DFT results

PET-OMat-S (machine-learned potential) run on Ni2CuSn [Fm-3m] finished: cell volume per atom = 13.3 Å^3/atom [experimental value: volume 13.05 Å³/atom (diffraction)]